Computed values

Formula & Space group & System & Functional & Average ε∞ & Orientationally averaged refractive index in the long-wavelength limit & experiment \\
\hline
B3 BeTe & - & +4.5% shear strain between [110] and [001] & r2SCAN+D3(BJ)-ATM & 6.897 & 2.626 & unstrained BeTe (F-43m): electronic permittivity 6.9, refractive index 2.65 (at 589 nm) \\
Sn2OFBr & #67 & - & PBEsol & 6.458 & 2.541 & - \\